Sn2Ge3STe4 (space group Cm), Bi substituting for Ge (6-fold site), 1 in 9 | rev-vdW-DF2 (remark: doubtful: it includes the strain energy of another functional's geometry) | substitution energy 0.34 eV
cubic perovskite strontium metasilicate, bismuth-on-silicon substitution (BiSi), 1 out of 8 | r2SCAN | substitution energy 6.30 eV
A15 V3Pd, niobium-on-palladium substitution (Nb_Pd), 1 out of 8 | r²SCAN+SOC | substitution energy 0.57 eV
Zr3SiN (space group #63), (100) surface, d_slab = 6.9 Å | MGGAC | density of states within about 0.2 eV of the Fermi level 0.734 states/eV per atom
PdCrO4 (space group #109), (110) surface, d_slab = 8.9 Å | r2SCAN | mean distance to the nearest neighbour 1.842 Å | distance between the film's outermost nuclei 8.530 Å | shortest distance between two atoms 1.681 Å
K2Li2HfSe4 (space group #12), (010) surface, d_slab = 8.0 Å | r2SCAN | electron affinity 2.37 eV
Mg12RhIn3 (space group #123), neutral vacancy on the magnesium sublattice (VMg) (site 4 of 5), 32-atom host supercell, chemical potentials taken from the elemental phases | PBEsol | formation energy 0.86 eV
Ir3Cu (space group P4/mmm), neutral Cu-on-Ir antisite (next to 12 Ir), 32-atom cell | PBEsol | density of states within about 0.4 eV of the Fermi level 0.872 states/eV per atom
VRh8 (space group I4/mmm) | HSEsol | computed band gap 0.00 eV
CrZrCN (space group R3m), neutral H interstitial, 28-atom cell | HSE06 (remark: not the ground state) | density of states within about 0.4 eV of the Fermi level 0.053 states/eV per atom | spin polarisation near the Fermi level -66.57 % | net spin moment of the cell 20 μB | largest spin moment on one atom 2.672 μB
CrNi5 (space group #123) | optB86b-vdW | computed band gap 0.00 eV
ordered Cd0.8Zn0.2S0.2Se0.8 (space group #160), (11-20) surface, d_slab = 8.4 Å | r2SCAN | ionization potential 6.04 eV
Pt2Al3 (space group #164), magnesium-on-platinum substitution (MgPt), 1 out of 18 | AM05 (remark: doubtful: it includes the strain energy of another functional's geometry) | substitution energy 3.16 eV
Rb2NaMnF6, thin (100)-oriented layer, roughly 12 Å in thickness, outermost F sites occupied by Cl | HSE12 | largest spin moment on one atom 3.648 μB
KNdS2 (space group R-3m) | r2SCAN | volume 27.7 Å³/atom [expt.: volume 27.39 Å³/atom (301 K, diffraction)]
Pt (platinum), thin (111)-oriented layer, roughly 9 Å in thickness, outermost Pt sites occupied by Ni | WC | density of states within about 0.2 eV of the Fermi level 1.834 states/eV per atom | spin polarisation near the Fermi level -67.65 % | largest spin moment on one atom 0.890 μB
NbMo6 (space group #166) | MACE-MPA-0 (machine-learned potential) | volume 16.0 Å³/atom
chalcopyrite CuInSe2 (space group I-42d) | PBE0-1/3 | volume 24.7 Å³/atom [expt.: volume 24.24 Å³/atom (diffraction)]
MgIn2Po4 (space group #121), (101) surface, d_slab = 11.4 Å | r2SCAN | electron affinity 4.24 eV
V4AlC2P (space group #187), (11-20) surface, d_slab = 4.4 Å | HSE06 | density of states within about 0.2 eV of the Fermi level 0.336 states/eV per atom
Li2AgTlCl6 (space group #146), titanium-on-thallium substitution (TiTl), 1 out of 4 | SevenNet-0 (machine-learned potential) | substitution energy -4.66 eV
LaMnRuP2 (space group #119), neutral phosphorus self-interstitial (P_i), 25-atom supercell | TM | density of states within about 0.4 eV of the Fermi level 0.620 states/eV per atom
BiSbTe2O7 (space group #5) | G0W0+BSE | refractive index at 589 nm with excitons 2.211
CaLa5S8 (space group I-4) | PBEsol | density of states within about 0.4 eV of the Fermi level 0.526 states/eV per atom